Simulation summary

## NaPb3 (Pm-3m, No. 221)
SCAN results
volume: 28.6 Å³/atom
measured: volume = 29.13 Å³/atom (diffraction)